DFT results

With DFT (PBE), we obtain for HfTaFe$_{4}$ [P6$_{3}$mc, no. 186] (+1.5% biaxial strain in the (0001) plane, other dimensions held) an average nearest-neighbor distance of 2.578 Å, a shortest Hf–neighbor distance in the first coordination shell of 2.847 Å and a distance from hafnium to the furthest atom in its first coordination sphere of 3.011 Å.
Calculations on ordered Mg$_{0.5}$Zn$_{0.5}$O [R-3m, no. 166] with DFT (PBE) (remark: without LO-TO splitting) yield a maximum zone-center phonon frequency (no LO-TO splitting) of 521 cm-1.
With WC, we obtain for InGa$_{3}$Al$_{2}$N$_{6}$ [Cm, no. 8] (-1% biaxial strain in the (001) plane) a calculated bandgap of 1.67 eV.
With DFT (PBE), we obtain for La8NiAl3 [P63mc] a magnetization M of 0.00 Bohr magnetons per atom.
With r2SCAN+rVV10, we obtain for GeBi2Te4 [R-3m] a cell volume per atom of 32.5 Å^3/atom. In the lab, it shows a volume of 29.61 Å³/atom (diffraction).
With vdW-DF-cx, we obtain for HfZrO4 [Cmmm] a cell volume per atom of 12.7 Å^3/atom.
Calculations on ordered Pt$_{2}$Ge$_{0.5}$Si$_{0.5}$ [P-6m2, no. 187] with DFT (PBE) yield a cell volume per atom of 15.6 Å^3/atom.
With MACE-MPA-0+D3(BJ) (machine-learned potential), we obtain for HfSSe [P3m1, no. 156] (+0.5% biaxial strain in the (0001) plane) an elastic strain energy of 0.536 meV per atom and an average in-plane stress (tensile positive) of 0.745 GPa.
With r2SCAN meta-GGA, we obtain for ordered HgSe$_{0.8}$Te$_{0.2}$ [I-4m2, no. 119] (-2% uniaxial strain along [001]) a cell volume per atom of 30.7 Å^3/atom.
With RPBE, we obtain for Li2PtC2 [P-3m1] (-0.5% uniaxial strain along [11-20]) an electronic DOS in a window of about ±0.2 eV centered on the Fermi energy of 0.017 states/eV per atom.
With r2SCAN meta-GGA, we obtain for ordered In$_{0.4}$Al$_{0.6}$P$_{0.4}$As$_{0.6}$ [R3m, no. 160] (at 8 GPa) a volumetric strain of -8.691 %.
Calculations on ZrMoSi2 [Pmmm] with DFT (PBE) yield an electronic DOS in a window of about ±0.2 eV centered on the Fermi energy of 0.596 states/eV per atom and a mean Fermi speed of 4.966 10⁵ m/s.
Calculations on TiNbS$_{4}$ [Cmmm, no. 65] with DFT (PBEsol) yield a lowest zone-center optical phonon frequency (negative if imaginary) of 52.88 cm-1.
With revPBE+D3, we obtain for ZnSnH$_{6}$ [Imma, no. 74] (remark: doubtful: it includes the strain energy of another functional's geometry) an E$_{form}$ of 0.37 eV atom⁻¹.
With DFT (PBEsol), we obtain for a 2D slab of ZrNBr (-1% biaxial strain in its plane) a valence band maximum below the vacuum level of 6.29 eV.
With DFT (PBE), we obtain for WMo6 [Fmmm] an electronic DOS in a window of about ±0.2 eV centered on the Fermi energy of 0.559 states/eV per atom.
With PET-MAD-S 1.6 (machine-learned potential), we obtain for ordered InTe$_{0.6}$S$_{0.4}$ [I4/mmm, no. 139] an E$_{form}$ of -0.44 eV atom⁻¹.
Calculations on a 2D slab of Sn$_{2}$GeSe$_{6}$ (+6% biaxial strain in its plane) with DFT (PBE) yield a conduction band minimum below the vacuum level of 5.90 eV.
Calculations on In$_{4}$ScAlN$_{6}$ [P3m1, no. 156] (at 5 GPa) with DFT (PBEsol) yield a volumetric strain of -3.137 %.
With DFT (PBEsol), we obtain for In$_{5}$YN$_{6}$ [P31m, no. 157] (remark: doubtful) a hole effective mass (harmonic mean over directions) of 0.315 mₑ.
With MACE-MPA-0 (machine-learned potential), we obtain for V$_{3}$Mn$_{3}$Ga$_{2}$N$_{2}$ [P-4m2, no. 115] (-0.5% biaxial strain in the (110) plane) a cell volume per atom of 11.9 Å^3/atom.
With r2SCAN meta-GGA, we obtain for CoPdSi$_{4}$ [R-3m, no. 166] a crystal density of 5.465 g/cm³, an average nearest-neighbor distance of 2.325 Å, a lattice constant a of 3.841 Å, a unit-cell parameter c of 39.61 Å and an avg. NN distance at the Pd site (8 neighbors) of 2.478 Å.
Calculations on rhodochrosite (MnCO3) [R-3c] (-0.5% biaxial strain in the (10-10) plane) with MACE-MPA-0 (machine-learned potential) yield an elastic strain energy of 0.250 meV per atom and an average in-plane stress (tensile positive) of -0.738 GPa.
With PET-MAD-S 1.6 (machine-learned potential), we obtain for TiNbAlC [P-6m2] (-1% biaxial strain in the (0001) plane) an elastic strain energy of 2.781 meV per atom and an average in-plane stress (tensile positive) of -3.233 GPa.
Calculations on ordered Zr$_{0.6}$Ti$_{0.4}$N [I4/mmm, no. 139] with DFT (PBEsol) yield an E$_{form}$ of -1.90 eV atom⁻¹.
Calculations on RuIrO$_{3}$ [R3c, no. 161] with PET-OMat-S (machine-learned potential) (remark: doubtful: it relaxed to a cell whose proportions differ from the given one's by over 8%) yield a K$_{0}$ of 232 GPa.
With PBE+U, we obtain for KLuCo$_{2}$F$_{8}$ [I422, no. 97] a cell volume per atom of 14.2 Å^3/atom.
Calculations on Pb$_{2}$LaNbO$_{6}$ [Fm-3m, no. 225] with SevenNet-l3i5 (machine-learned potential) (remark: without LO-TO splitting) yield a maximum zone-center phonon frequency (no LO-TO splitting) of 776 cm-1.
Calculations on CeTi$_{2}$Ga$_{2}$Sb [P4mm, no. 99] with MACE-MPA-0 (machine-learned potential) yield a cell volume per atom of 21.4 Å^3/atom.
Calculations on ilmenite-type LiTaO3 [R-3] with DFT-LDA yield a calculated bandgap of 4.38 eV. When LiTaO3 (R3c) is measured, the band gap is 4.7 eV.
With DFT-LDA, we obtain for Ba$_{3}$W$_{2}$O$_{8}$ [R-3m, no. 166] (remark: doubtful: it includes the strain energy of another functional's geometry) an E$_{form}$ of -2.66 eV atom⁻¹.
Calculations on ordered In$_{0.5}$Al$_{0.5}$YN$_{2}$ [P-4m2, no. 115] with DFT-LDA (remark: doubtful: the gap is so narrow that the bands may be inverted) yield a m$_{e}$* of 0.19 mₑ.